rhombohedral HfZrTi<sub>2</sub>N<sub>4</sub> [R-3m]
functional: PET-MAD-S 1.6 (machine-learned potential)
average volume per atom: 10.7 Å3/atom

cubic TaP [Fm-3m]
functional: PET-OMat-S (machine-learned potential)
average volume per atom: 16.2 Å3/atom

tetragonal MgHg<sub>4</sub>S<sub>5</sub> [I-4m2]
functional: DFT (PBEsol)
average volume per atom: 24.9 Å3/atom

monoclinic TiNbVN<sub>3</sub> [C2]
functional: PET-OMAD-S (machine-learned potential)
average volume per atom: 9.5 Å3/atom

hexagonal CoCu [P-6m2]
functional: MEAM (force field)
average volume per atom: 11.6 Å3/atom

Ga4Al3InSb8 [R3m]
functional: SevenNet-l3i5 (machine-learned potential)
average volume per atom: 30.7 Å3/atom

orthorhombic Sn<sub>2</sub>F<sub>3</sub>I [Cmcm]
functional: PBEsol+D3
average volume per atom: 21.8 Å3/atom
experimental value: volume 22.97 Å³/atom (diffraction)

trigonal MgZn<sub>3</sub>O<sub>4</sub> [P3m1]
functional: DFT (PBEsol)
average volume per atom: 11.8 Å3/atom